a Pourbaix diagram (r2SCAN, with tabulated energies of ions and oxides) gives ZnCdSi₂P₄ (I-4) (pH: 7) a Gibbs free energy relative to the stable Pourbaix phases at 1.23 V and pH 7 of 7.08 eV atom⁻¹, a dissolved plus gaseous atom fraction on an O- and H-free basis (pH = 7, E = 1.23 V) of 100 % and a PBR based on oxygen-containing solid products (pH 7, 1.23 V) of 0.0.

DFT (r2SCAN) predicts that Ni5CuSi3 (P63/mcm) has a heat of formation of -0.42 eV atom⁻¹.

r2SCAN+rVV10 gives BiSnCdSb (R3m) a V/N of 36.2 Å^3/atom.

DFT (r2SCAN) gives Sc₄Ba₃O₉ (R-3) an electron polaron level depth (E_CBM − ε_pol) of 1.22 eV, an energy gain on self-trapping of an excess electron of 0.34 eV and a depth of the small electron polaron state localised on scandium of 1.22 eV.

DFT (r2SCAN) gives the (110) surface of Dy2Ir2Sn (P4/mbm) (remark: perhaps lowered by a distortion) a γ_surf of 1.33 J/m^2.

r2SCAN+U predicts that a (111) slab of spiroffite-type Co₂Te₃O₈ (on: cation) has an E_ad of CO on a metal(loid) cation of -0.63 eV, an E_ad of H₂O on a metal(loid) cation of -0.91 eV and an E_ads(CO) − E_ads(H₂O) on a metal or metalloid ion of 0.28 eV.

Experiment gives ZnPrAsO (P4/nmm) a band gap of 1.9 eV (optical). hybrid DFT (HSE06) gives ZnPrAsO (P4/nmm) (remark: 4f levels left out) a calculated E_gap of 1.51 eV.

DFT (r2SCAN) gives GdRh2Zn (P4/mmm) a modulus of elasticity in shear of 54 GPa and an elastic modulus of 144 GPa.

Experimentally, CsTaN2 (Fd-3m) has a band gap of 2.2 eV (powder, diffuse reflectance). DFT (r2SCAN) predicts that CsTaN2 (I-42d) has a calculated E_g (direct) of 2.64 eV.

hybrid DFT (HSE06) predicts that KGe₂N₃ (Cmc2₁) has a calculated E_g (direct) of 3.25 eV.

r2SCAN+rVV10 gives the (111) surface of Ca4Sb2Te (Fd-3m) a γ_surf of 0.73 J/m^2.

DFT (r2SCAN) predicts that the neutral oxygen vacancy in AgBaO₂ (Cmcm) (O-rich) has a formation energy E_f of 1.18 eV.